First-principles data

Experiment gives Fe4N (Pm-3m) a saturation moment per atom of 1.78 μB. HSE gives gamma′-tetrairon nitride (No. 221) a net spin moment of 2.3 μB per atom.
r2SCAN+D3 gives TiOCl (titanium(III) oxychloride) (No. 59) (remark: in its own antiferromagnetic order) a net spin moment of 0.0 μB per atom.
PBE0 predicts that L12 ThRh3 has a net spin moment of 0.0 μB per atom.
rev-vdW-DF2 predicts that FeSO4 (ferrous sulphate) (No. 62) (remark: in its own antiferromagnetic order) has a net spin moment of 0.0 μB per atom.
vdW-DF2 predicts that K3Cr2P3S12 (No. 14) (remark: in its own antiferromagnetic order) has a net spin moment of 0.0 μB per atom.
In experiments on FeCl2 (R-3m), the saturation moment per atom is 1.467 μB (single crystal, in a saturating field, 4.2 K, saturation magnetisation above the metamagnetic transition). vdW-DF-cx predicts that lawrencite (FeCl2) (R-3m) (remark: in its own antiferromagnetic order) has a net spin moment of 0.0 μB per atom.
vdW-DF-cx predicts that CuSiO3·H2O dioptase (remark: in its own antiferromagnetic order) has a net spin moment of 0.0 μB per atom.
vdW-DF2 gives C15 NbCo2 (No. 227) a net spin moment of 0.1 μB per atom.
r2SCAN+U gives ilmenite (ferrous titanate) (remark: in its own antiferromagnetic order) a net spin moment of 0.0 μB per atom.
HSEsol predicts that B2 YIr (No. 221) (remark: in its own antiferromagnetic order) has a net spin moment of 0.0 μB per atom.
PBE0 gives B2 LuPd a net spin moment of 0.0 μB per atom.
r2SCANh gives hexagonal Laves phase YOs2 a net spin moment of 0.2 μB per atom.
r2SCANh predicts that Magnéli phase V5O9 has a net spin moment of 0.5 μB per atom.
r2SCAN+rVV10 predicts that body-centered cubic vanadium has a net spin moment of 0.0 μB per atom.
Experimentally, Ni2MnGa (Fm-3m) has a saturation moment per atom of 1 μB (bulk samples). vdW-DF-cx gives cubic Heusler Ni2MnGa a net spin moment of 1.0 μB per atom.
revTPSS predicts that MoPt2-type VPt2 has a net spin moment of 0.0 μB per atom.